crystal	space group	experimental value	method	remark	bulk modulus B [GPa]
SnGeBi2Te5	R3m	-	DFT (LDA)	-	37
CaMg$_2$N$_2$	P$\bar{3}$m1	-	DFT-PBE	-	101
MgCu$_3$O$_4$	P3m1	-	SevenNet-0 (machine-learned potential)	-	116
In6P5Sb	Cm	-	PET-OMAD-S (machine-learned potential)	-	59
Ti2TaCo3	P4/mmm	-	SevenNet-l3i5 (machine-learned potential)	-	166
GeSnS3Se	P3m1	-	PET-OMat-S+D3(BJ) (machine-learned potential)	-	41
In5AlN4P2	Cm	-	MACE-MPA-0+D3(BJ) (machine-learned potential)	-	102
Zn4HfSiO8	I-4	-	SevenNet-0 (machine-learned potential)	-	113
GaP	R-3m	GaP (zincblende, F-43m): bulk modulus 88.7 GPa	DFT-PBEsol	-	76
Si$_3$As$_4$	P$\bar{4}$3m	-	DFT-PBE	-	58
ordered AlSe$_{0.5}$S$_{0.5}$	R3m	-	PBE+D3(BJ)	-	33
ordered AlP$_{0.25}$As$_{0.75}$	I$\bar{4}$2m	-	MACE-MPA-0 (machine-learned potential)	-	89
Na3AgO	Pm-3m	-	DFT-PBEsol	-	31
Pt2PdCoSi4	Pm	-	PET-OMat-S (machine-learned potential)	-	171
IrPt$_3$Ni$_4$Si$_8$	Pm	-	SevenNet-0 (machine-learned potential)	-	142
La$_2$Ag$_3$Cu$_3$Al$_4$	Amm2	-	PET-OMAD-S (machine-learned potential)	-	91
MnFe$_2$NiGe$_2$	P3m1	-	MACE-MPA-0 (machine-learned potential)	-	129
AsNbO$_4$	Cmmm	-	SevenNet-0 (machine-learned potential)	-	129
L10 NiFe	P4/mmm	-	DFT-PBEsol	-	205
Ga$_3$ScO$_6$	R3	-	DFT-r2SCAN	-	216
Ni	Fm-3m	bulk modulus 180 GPa (fcc)	DFT-r2SCAN	-	219
In$_2$GaP$_3$	P3m1	-	PET-OMat-S (machine-learned potential)	-	62
α-Sr	-	bulk modulus 11.7 GPa	PET-OMat-S (machine-learned potential)	-	12
Sr$_2$ScNbO$_6$	Amm2	-	DFT-PBEsol	-	140
Mo4SeS7	Cm	-	GFN1-xTB (tight binding)	doubtful: it relaxed to a cell whose proportions differ from the given one's by over 8%	51
ordered RuGe$_{0.25}$Si$_{0.75}$	R3	-	MACE-MPA-0 (machine-learned potential)	-	171
InAlSb2	R3m	-	PET-MAD-S 1.6 (machine-learned potential)	-	46
sc As	-	As (R-3m): bulk modulus 41.2 GPa (single crystal, single-crystal X-ray diffraction in helium at room temperature)	DFT-r2SCAN	-	91
anatase-type SnO$_2$	-	SnO2 (rutile, P42/mnm): bulk modulus 218 GPa (K' fixed at 7)	DFT-PBEsol	-	152
In$_2$AlP$_2$As	P3m1	-	DFT-PBEsol	-	68
Cs$_2$FCl	R$\bar{3}$m	-	DFT-PBEsol	-	19
InAl$_2$P$_2$N	P3m1	-	PET-MAD-S 1.6 (machine-learned potential)	doubtful: the cell is unstable against strain in DFT	92